Calculated properties

## InAl2PAs2 (Imm2, no. 44)
LDA results
V/N: 23.0 Å³ per atom

## Sb2Se2Te (R3m)
r²SCAN+D3(BJ) results
V/N: 28.8 Å³ per atom
experiment: volume = 28.79 Å³/atom (diffraction)

## rocksalt GaN (Fm-3m, no. 225), (110)-plane biaxial strain: +3%
LDA results
V/N: 9.7 Å³ per atom
experiment: unstrained GaN (P63mc): volume = 11.52 Å³/atom (diffraction)

## KCuSe (P63/mmc, no. 194)
r²SCAN+D4 results
V/N: 23.7 Å³ per atom
experiment: volume = 24.06 Å³/atom (diffraction)

## PtCu4 (I4/m, no. 87)
r²SCAN+rVV10 results
V/N: 12.2 Å³ per atom

## VRuCoSi3 (R3m, no. 160)
PBEsol results
V/N: 13.9 Å³ per atom

## HfZrRu2Sn2 (P-4m2, no. 115)
SCAN+rVV10 results
V/N: 20.7 Å³ per atom

## InO (I4/mmm)
SCAN results
V/N: 18.1 Å³ per atom

## Ag2HgI4 (P-42m, no. 111)
r²SCAN+D3(BJ)-ATM results
V/N: 37.3 Å³ per atom
experiment: volume = 36.41 Å³/atom (diffraction)

## TaVNbRu (Imma, no. 74)
r²SCAN+SOC results
V/N: 15.6 Å³ per atom

## Ca2SnTe2Se (C2/m)
r²SCAN results
V/N: 30.8 Å³ per atom

## ScTaAg (P4/nmm, no. 129)
SCAN results
V/N: 18.8 Å³ per atom